tetragonal In2ScPd3 (space group P4/mmm) by DFT-HSE06 -> density of states within about 0.2 eV of the Fermi energy 0.298 states/eV per atom
orthorhombic MgIrSn2 (space group Cmcm) by DFT (LDA) -> density of states within about 0.2 eV of the Fermi energy 0.298 states/eV per atom
AgCu2Bi4 (space group R-3m), at 6 GPa by r2SCAN+SOC -> density of states within about 0.2 eV of the Fermi energy 0.410 states/eV per atom
rhombohedral PdAgSn6 (space group R-3) by DFT-PBEsol -> density of states within about 0.2 eV of the Fermi energy 0.455 states/eV per atom
ZrTi2MoN4 (space group R3m), -1.5% biaxial strain in the (0001) plane by DFT (LDA) (remark: doubtful: the average over energy may be far from the value at the Fermi level itself, and can even change the other way) -> density of states within about 0.2 eV of the Fermi energy 0.444 states/eV per atom
rhombohedral TiTa5Ge3 (space group R3), (0001) in-plane biaxial strain of +1.6% by SG4 -> density of states within about 0.2 eV of the Fermi energy 0.480 states/eV per atom
hexagonal Hf4C2AsSe (space group P-6m2), (0001)-plane biaxial strain: -2.25%, cell clamped out of plane by WC -> density of states within about 0.2 eV of the Fermi energy 0.295 states/eV per atom
ZrPd2Sb (space group P63/mmc), on the lattice of ZrNi2Sb by r2SCAN+rVV10 -> density of states within about 0.2 eV of the Fermi energy 0.492 states/eV per atom
monoclinic NiTaNb2W4 (space group C2/m), same cell size and shape as TiTaNb2W4 by DFT-r2SCAN -> density of states within about 0.2 eV of the Fermi energy 0.806 states/eV per atom
tetragonal Hf5TaAg2 (space group P-4m2), -2.4% strain applied along the [001] axis by DFT-PBEsol -> density of states within about 0.2 eV of the Fermi energy 0.944 states/eV per atom, energy relative to the unstrained structure 9.096 meV per atom, uniaxial tensile stress (negative in compression) -6.327 GPa
CoNiAl6 (space group R3m) by DFT-PBEsol -> density of states within about 0.2 eV of the Fermi energy 0.669 states/eV per atom, spin polarization ratio near the Fermi energy -33.59 %, highest spin moment of any atom 1.094 μ_B
hexagonal Zr4PbCdC2 (space group P-6m2), same cell size and shape as Zr4GeCdC2 by rSCAN -> density of states within about 0.2 eV of the Fermi energy 0.469 states/eV per atom
monoclinic Ag5Sn3 (space group C2/m) by DFT-r2SCAN -> density of states within about 0.2 eV of the Fermi energy 0.297 states/eV per atom
YCr3Ni2 (space group P6/mmm) by DFT-PBEsol (remark: doubtful) -> density of states within about 0.2 eV of the Fermi energy 1.410 states/eV per atom
rhombohedral Hf3Ti2C2N3 (space group R3m) by DFT-r2SCAN -> density of states within about 0.2 eV of the Fermi energy 0.252 states/eV per atom
trigonal Mg2ZnS2Te (space group P3m1), same cell size and shape as Mg2SnS2Te by DFT-PBEsol -> density of states within about 0.2 eV of the Fermi energy 0.124 states/eV per atom
LiTiZr2O6 (space group I4/m), on the lattice of LiTiPb2O6 by v2-sregTM -> density of states within about 0.2 eV of the Fermi energy 0.321 states/eV per atom, spin polarization ratio near the Fermi energy 55.72 %, highest spin moment of any atom 0.257 μ_B
tetragonal AuBi (space group I4/m) by AM05 -> density of states within about 0.2 eV of the Fermi energy 0.425 states/eV per atom
Co2B (space group I4/mcm), +2.4% biaxial strain in the (001) plane, other dimensions held by DFT-PBEsol -> density of states within about 0.2 eV of the Fermi energy 1.203 states/eV per atom, spin polarization ratio near the Fermi energy -53.84 %, highest spin moment of any atom 1.010 μ_B, magnetocrystalline anisotropy energy E_MCA (positive favors an easy axis) -0.063 meV per atom, Ku -1.150 MJ/m³, orbital contribution to the magnetic moment of the most magnetic element 0.038 μ_B [expt.: unstrained Co2B (tetragonal CuAl2-type, I4/mcm): ordered moment 0.8 μB (for Co)]
hexagonal Ni3Co (space group P63/mmc), (0001) in-plane biaxial strain of -2.4% by DFT-HSE06 -> density of states within about 0.2 eV of the Fermi energy 0.376 states/eV per atom, spin polarization ratio near the Fermi energy -52.03 %, highest spin moment of any atom 2.306 μ_B [expt.: unstrained Ni3Co (alloy, Fm-3m): ordered moment 1.9 μB (for Co, neutron diffuse scattering)]
MnAl (space group Pm-3m) by MS1 -> density of states within about 0.2 eV of the Fermi energy 0.538 states/eV per atom, mean Fermi speed 5.355 10⁵ m/s, spin polarization ratio near the Fermi energy -31.46 %, highest spin moment of any atom 3.169 μ_B [expt.: MnAl (τ, P4/mmm): ordered moment 1.94 μB (for Mn)]
C11b niobium disilicide, strained +4.5% in shear between [100] and [001] by DFT-HSE06 -> density of states within about 0.2 eV of the Fermi energy 0.241 states/eV per atom, mean Fermi speed 8.640 10⁵ m/s
Ta3Ru (space group P4/mmm), +1.5% biaxial strain in the (001) plane by DFT (LDA) -> density of states within about 0.2 eV of the Fermi energy 0.481 states/eV per atom, mean Fermi speed 5.152 10⁵ m/s
BiInTe3 (space group R3m) by DFT-r2SCAN -> density of states within about 0.2 eV of the Fermi energy 0.563 states/eV per atom